{"compound": "ordered Sn1.5Si1.5Pb", "space_group": "#156", "method": "DFT-PBEsol", "atomic volume [Å^3/atom]": 30.0}
{"compound": "V2TiSrO8", "space_group": "#164", "system": "+2.4% (11-20) biaxial strain", "method": "DFT (r2SCAN)", "atomic volume [Å^3/atom]": 15.1}
{"compound": "Al2PdRhFe2Ti2", "space_group": "#115", "method": "DFT-PBEsol", "atomic volume [Å^3/atom]": 13.1}
{"compound": "Pt2TiS4Te2", "space_group": "#12", "method": "r²SCAN+D3(BJ)", "atomic volume [Å^3/atom]": 22.3}
{"compound": "cubic PdSe2", "method": "r²SCAN+SOC", "atomic volume [Å^3/atom]": 20.2, "experimental value": "PdSe2 (Pbca): volume 21.20 Å³/atom (diffraction)"}
{"compound": "NiCo4Ru", "space_group": "#156", "method": "MACE-MPA-0 (machine-learned potential)", "atomic volume [Å^3/atom]": 11.5}
{"compound": "SnRbCsI6", "space_group": "#119", "method": "DFT (LDA)", "atomic volume [Å^3/atom]": 40.3}
{"compound": "MnLaSiN", "space_group": "#129", "method": "DFT-PBEsol", "atomic volume [Å^3/atom]": 15.2}
{"compound": "CrAs2", "space_group": "Pa-3", "method": "DFT-PBEsol", "atomic volume [Å^3/atom]": 17.9}
{"compound": "HgAg2SiSe2Te2", "space_group": "#6", "system": "uniaxially strained by -1.2% along [001]", "method": "DFT-PBEsol", "atomic volume [Å^3/atom]": 27.6}
{"compound": "Sn2GeSi", "space_group": "R-3m", "system": "+2.4% biaxial strain in the (11-20) plane", "method": "GFN1-xTB (tight binding)", "atomic volume [Å^3/atom]": 28.3}
{"compound": "CdZnCs4Sb2H2", "space_group": "#6", "system": "uniaxially strained by +0.5% along [001]", "method": "DFT (r2SCAN)", "atomic volume [Å^3/atom]": 37.8}
{"compound": "C14H8ClNO2", "space_group": "#19", "method": "r²SCAN+D4", "atomic volume [Å^3/atom]": 10.5, "experimental value": "volume 10.99 Å³/atom (294 K, diffraction)"}
{"compound": "Er2CCl2", "space_group": "#164", "method": "HSE06+D3(BJ)", "atomic volume [Å^3/atom]": 20.5}
{"compound": "MnAc2O4", "space_group": "I4/mmm", "method": "SevenNet-0 (machine-learned potential)", "atomic volume [Å^3/atom]": 15.5}
{"compound": "SbAlPAs", "space_group": "#25", "method": "DFT-PBEsol", "atomic volume [Å^3/atom]": 25.3}
{"compound": "cubic TiPbO3", "space_group": "#221", "method": "DFT-PBEsol", "atomic volume [Å^3/atom]": 12.1, "experimental value": "TiPbO3 (P4mm): volume 12.68 Å³/atom (298 K, diffraction)"}
{"compound": "Zn2Co", "space_group": "C2/m", "method": "BEEF-vdW", "atomic volume [Å^3/atom]": 13.0}
{"compound": "PtBaTeSe6", "space_group": "#149", "method": "DFT-PBEsol", "atomic volume [Å^3/atom]": 29.6}
{"compound": "L12 Fe3Ge", "system": "FM configuration", "method": "DFT (r2SCAN)", "remark": "doubtful", "atomic volume [Å^3/atom]": 12.3, "experimental value": "Fe3Ge (P63/mmc): volume 12.21 Å³/atom (diffraction)"}
{"compound": "LaCuGa3", "space_group": "I4mm", "system": "-1% uniaxial strain along [110]", "method": "WC", "atomic volume [Å^3/atom]": 18.7, "experimental value": "unstrained LaCuGa3 (I4mm): volume 19.17 Å³/atom (293 K, diffraction)"}
{"compound": "InAu2Mn", "space_group": "#47", "method": "DFT (LDA)", "atomic volume [Å^3/atom]": 16.6}
{"compound": "Ga5Mn2Ti", "space_group": "#139", "method": "PET-OMat-S (machine-learned potential)", "atomic volume [Å^3/atom]": 14.6}
{"compound": "CuCaAs", "space_group": "#109", "method": "MACE-MPA-0 (machine-learned potential)", "atomic volume [Å^3/atom]": 20.6}
{"compound": "Y5AsSe4", "space_group": "#71", "method": "hybrid DFT (HSE06)", "atomic volume [Å^3/atom]": 23.8}
{"compound": "orthorhombic antiperovskite Ba3GeO", "method": "PET-OMAD-S (machine-learned potential)", "atomic volume [Å^3/atom]": 30.0}
{"compound": "CuCo", "space_group": "#166", "method": "MEAM (force field)", "atomic volume [Å^3/atom]": 11.6}
{"compound": "CuRb2Po2", "space_group": "#72", "system": "+1.5% (001) biaxial strain", "method": "PET-MAD-S 1.6 (machine-learned potential)", "atomic volume [Å^3/atom]": 40.5}
{"compound": "MgHgS2", "space_group": "Cm", "system": "-1% biaxial strain in the (001) plane", "method": "DFT-PBEsol", "atomic volume [Å^3/atom]": 23.7}
{"compound": "IrTa", "space_group": "#62", "method": "DFT (r2SCAN)", "remark": "doubtful", "atomic volume [Å^3/atom]": 16.3, "experimental value": "IrTa (Pmma): volume 15.47 Å³/atom (diffraction)"}
{"compound": "Cu3KS2", "space_group": "#166", "method": "PET-OMAD-S (machine-learned potential)", "atomic volume [Å^3/atom]": 17.6, "experimental value": "Cu3KS2 (C2/m): volume 18.23 Å³/atom (diffraction)"}
{"compound": "C4H8I4Sn", "space_group": "#114", "method": "rVV10", "atomic volume [Å^3/atom]": 18.4, "experimental value": "volume 19.25 Å³/atom (298 K, diffraction)"}